formula & space group & case & functional & remark & result & lab value \\
\hline
intermetallic FeZn₁₃ & C2/m & +1.6% biaxial strain in (001), no Poisson relaxation & DFT (PBEsol) & - & mean density of states in a window of roughly ±0.4 eV centred on EF 0.288 states/eV per atom; avg. in-plane stress (+ = tension) 3.587 GPa & - \\
ordered AlP₀.₃₇₅As₀.₆₂₅ & Pm & uniaxial strain ε = -3.6% along [001] & DFT (LDA) & - & electron effective mass m* 0.32 m₀ & - \\
HgBiSeS2 & - & sheet & HSE06@PBE & - & IP 5.41 eV & - \\
Si₂GeO₆ & C222 & +3% biaxial strain in (100), no Poisson relaxation & DFT (PBEsol) & doubtful & min. Ge–1NN distance 1.770 Å; longest Ge bond length in the first coordination shell 1.770 Å & - \\
ordered In₀.₅Sc₀.₅N & P4̄m2 & - & GW (G₀W₀@PBE) & - & calculated Eg 2.07 eV & - \\
Pt₃PdGe₂Si₂ & Pm & biaxially strained by -2.4% in the (001) plane & DFT (PBE) & - & V/N 15.7 Å³/atom & - \\
wurtzite MgO & P63mc & -3% biaxial strain in the (11-20) plane & DFT (PBEsol) & - & strain energy 7.971 meV per atom; avg. in-plane stress (+ = tension) -2.967 GPa & - \\
MoTiSe₂Te₂ & - & 2D sheet, in the WMoSe₂Te₂ lattice & DFT (PBE) & - & workfunction 4.53 eV & - \\
ZrP2S6 & Fdd2 & -2.4% biaxial strain in the (100) plane & DFT (PBEsol) & - & hole conductivity effective mass (directional harmonic mean) 1.575 m₀; strain energy 3.702 meV per atom; avg. in-plane stress (+ = tension) -0.856 GPa & - \\
ordered HfS₀.₂₅Se₁.₇₅ & Cm & biaxially strained by +2.4% in the (100) plane & PBE0@PBE & - & calculated Eg 1.86 eV & - \\
Li3In & Fm-3m & on the lattice of Li3Hg & PET-OMat-S (machine-learned potential) & - & incompressibility 29 GPa & - \\
BiSbSeTe₂ & R3m & +3.6% biaxial strain in (0001), no Poisson relaxation & PBE0@PBE & doubtful: the step to a band edge, which was taken from another method's bands, may not hold here & calculated lowest direct bandgap 0.240 eV & - \\
hcp Re & P63/mmc & - & SevenNet-l3i5 (machine-learned potential) & - & V/N 15.1 Å³/atom & volume 14.71 Å³/atom (diffraction) \\
Hf2ZrNbO8 & Pmm2 & - & PBE+U & doubtful & mean density of states in a window of roughly ±0.4 eV centred on EF 0.258 states/eV per atom & - \\
Ti5B2Si & I4/mcm & - & SCAN & - & calculated Eg 0.00 eV & - \\
SnPbSeTe & P4/mmm & biaxially strained by +1.2% in the (001) plane & DFT (PBE) & - & V/N 32.4 Å³/atom & - \\
2H-molybdenum ditelluride & - & biaxially strained by -1% in the (0001) plane & HSE06@PBE & - & calculated lowest direct bandgap 1.542 eV & unstrained MoTe2 (P63/mmc): smallest direct gap 1.06 eV (spectroscopic ellipsometry) \\
lead scandium niobate & P4/mmm & in the Ba₂ScNbO₆ lattice & HSEsol & - & calculated lowest direct bandgap 2.456 eV & unstrained Pb2ScNbO6 (alloy, Pm-3m): band gap 3.2 eV (optical absorption edge) \\
BeCdZnS₃ (beryllium cadmium zinc sulfide) & P3m1 & - & GW (G₀W₀@PBE) & - & calculated lowest direct bandgap 2.815 eV & - \\
3C-SiC & F-43m & - & DFT (PBEsol) & - & calculated lowest direct bandgap 4.454 eV & smallest direct gap 6.0 eV (3C, 298 K) \\
InGaS2 & - & sheet, -0.5% biaxial strain in its plane & DFT (r2SCAN) & - & electron effective mass m* 0.23 m₀ & - \\
InGaS₃ (indium gallium sulfide) & P6₃/mmc & - & DFT (r2SCAN) & - & V/N 21.2 Å³/atom & - \\
GeVP3 & Pnma & - & DFT (PBE) & - & magnetic moment per atom 0.40 μB per atom & - \\
ZrRuN₂ (zirconium ruthenium nitride) & P3̄m1 & - & DFT (r2SCAN) & - & calculated Eg 0.00 eV & - \\